## Si (R-3m), under +1% of biaxial strain in the (111) plane
GFN1-xTB (tight binding) results
theoretical width of the largest electronic gap close to E_F: 0.391 eV
theoretical electronic gap between occupied and empty levels: 0.391 eV
experimental value: unstrained Si (phase not stated): band gap = 1.12 eV (near room temperature)

## CdO (Fm-3m)
rSCAN results
bulk modulus: 150 GPa
experimental value: bulk modulus = 140 GPa

## WMoC (P3m1), neutral V_W, 27-atom supercell, referenced to the pure elements
PET-OMat-S (machine-learned potential) results
defect formation enthalpy ΔH_f: 2.22 eV

## LaAgOS (P4/nmm)
MACE-MPA-0 (machine-learned potential) results
mean atomic volume: 18.8 Å3/atom
experimental value: volume = 18.74 Å³/atom (diffraction)

## Ta5NbC2N (P1)
PBE results
average distance d_avg from C to the 6 nearest atoms: 2.184 angstrom

## Ga5As4Sb (Cm)
PBEsol results
theoretical electronic gap between occupied and empty levels: 0.000 eV

## HfZrTi2Se8 (Pmm2), Nb_Ti (site 1 of 2), on 1 of 4 sublattice sites
PBEsol results
energy of substitution: 1.15 eV

## Au6AsPS6 (R3)
LDA results
remark: doubtful
electron effective mass: 0.31 mₑ